1. AlGa2Sr2 (C2/m), Ga-site Ge (9-fold site), substitution level 1/12: vdW-DF-C09 DOS within ~0.4 eV of EF 0.480 states/eV per atom
2. Ga2CuAsTe2, thin film exposing the (100) face, ca. 10 Å thick, in the ordered crystal's own setting: PBEsol unit-cell parameter a 4.151 Å, unit cell dimension b 17.68 Å, ⟨dNN⟩ 2.487 Å, thickness t measured between outermost atomic centres 8.883 Å
3. Ni4Fe (R-3m), Ni-site Cu (next to 3 Fe and 9 Ni), substitution level 1/28: r2SCAN substitution energy 0.3 eV
4. MnTiSc2Si2 (P-4m2): PET-OMat-S (machine-learned potential) ΔEf -0.7 eV atom⁻¹
5. GaAu2BaSi (P4/nmm), (100)-oriented surface, 6.8 Å thin film: r2SCAN calculated energy band gap 0.0 eV
6. GeCu2O4 (Fddd): PBEsol (remark: not the ground state) unit-cell parameter a 7.849 Å, unit cell dimension b 7.850 Å, lattice constant c 9.959 Å
7. InP, thin film exposing the (100) face, thickness ≈ 14 Å: HSE06 calculated direct gap Eg,dir 1.842 eV
8. Ni5Cr (P-62m), (10-10)-oriented surface, 11.0 Å thin film: r2SCAN net magnetic moment μ 1.1 μB/atom
9. Ta2Cr2C3 (C2/m), (001)-oriented surface, 9.7 Å thin film: r2SCAN (remark: doubtful) surface energy 1.9 J/m^2
10. Al2Ga2In2P3N3 (Pmm2): PBEsol average volume per atom 17 Å³/atom
11. Pt3HfSe6Te2 (P3m1), neutral Pt antisite on the Te site (site 1 of 2), 36-site supercell: r2SCAN+D3(BJ) mean radial displacement of the defect's first coordination shell (positive outward) -0.095 Å, largest displacement of a host atom 0.155 Å
12. SrY4Se5 (C2/m): r2SCAN+SOC DOS within ~0.2 eV of EF 0.396 states/eV per atom
13. Ni2ZrMg (Fm-3m): SevenNet-0 (machine-learned potential) ΔEf -0.4 eV atom⁻¹
14. Ti2CSb (P63/mmc): PET-MAD-S 1.6 (machine-learned potential) (remark: without LO-TO splitting) highest phonon wavenumber at q = 0 (without LO–TO splitting) 573 cm-1
15. Al2Fe5Si (Fmmm), neutral Si antisite on the Fe site (14-fold site), 32-atom supercell, referenced to the pure elements: PBEsol defect formation enthalpy ΔHf 1.3 eV
16. RhNaSe2 (R-3m), (11-20)-oriented surface, 7.6 Å thin film: LDA conduction band minimum below the vacuum level 4.5 eV
17. Ag4AlGa3Te8 (Cm): r2SCAN average distance from Al to its 4 nearest neighbors 2.665 Å, average distance from Ga to its 4 nearest neighbors 2.682 Å
18. chalcopyrite MgSiP2 (I-42d), Mg-site Nb, substitution level 1/10: r2SCAN substitution energy 2.5 eV
19. MnRbP (P4/nmm), neutral H at an interstitial site, 24-atom supercell, referenced to the pure elements: r2SCAN (remark: doubtful: it includes the strain energy of another functional's geometry) defect formation enthalpy ΔHf -0.2 eV
20. Li5AlS4 (P21/m): WC calculated largest energy gap near the Fermi level 3.556 eV, calculated occupied-unoccupied gap 3.556 eV
21. Cs2GeP2 (Ibam): r2SCAN+rVV10 calculated largest energy gap near the Fermi level 1.405 eV, calculated occupied-unoccupied gap 1.405 eV
22. W2K4OCl10 (I4/mmm), neutral missing K atom (10-fold site), 34-atom supercell, referenced to the pure elements: HSE06 (remark: doubtful: it includes the strain energy of another functional's geometry) defect formation enthalpy ΔHf 2.5 eV
23. In4Te2SeS (R3m), Sb substituting for Te (site 1 of 2), 1 in 8: rVV10 substitution energy 1.2 eV
24. AuMg2Ba (Cmcm): r2SCAN unit-cell parameter a 4.506 Å, unit cell dimension b 11.99 Å, lattice constant c 8.434 Å, density ρ 5.583 g cm⁻³, ⟨dNN⟩ 2.958 Å, shortest interatomic distance d_min 2.838 Å [measured: a = 4.503, b = 11.839, c = 8.388 Å (single crystal, single-crystal X-ray diffraction, on the paper's own axes)]
25. CuAuMgO4 (Imma): HSE06 (remark: doubtful) calculated largest energy gap near the Fermi level 1.434 eV
26. Bi2Mg6N (Fm-3m): LAK (remark: doubtful) DOS within ~0.4 eV of EF 0.316 states/eV per atom
27. Ga3Ag3Mg (R-3m): PET-OMAD-S (machine-learned potential) elastic modulus C44 8.25 GPa, ν (Hill average) 0.408, polycrystalline longitudinal sound velocity 3.551 km/s, shear sound speed (polycrystalline) 1.400 km/s, Debye temperature from elastic constants 179.0 K
28. AlRbPH (P63mc), (11-20)-oriented surface, 9.9 Å thin film: HSE06 calculated direct gap Eg,dir 2.385 eV
29. RuPtZnAl (F-43m), neutral Zn-on-Ru antisite, 32-atom cell, from the pure elements: rev-vdW-DF2 (remark: doubtful: it includes the strain energy of another functional's geometry) defect formation enthalpy ΔHf 0.4 eV
30. PdPtZrSc (F-43m): PET-OMAD-S (machine-learned potential) G_Hill 25.62 GPa, E_VRH 72.55 GPa, elastic modulus C11 166.8 GPa, elastic modulus C12 132.1 GPa, elastic modulus C44 33.25 GPa, ν (Hill average) 0.416
31. Sn2ZnLu (P4/nmm), (100)-oriented surface, 6.4 Å thin film: r2SCAN surface energy 1.0 J/m^2
32. NbZr3N3 (Cmcm), (001)-oriented surface, 4.6 Å thin film: r2SCAN+SOC (remark: doubtful: it includes the strain energy of another functional's geometry) surface energy 1.7 J/m^2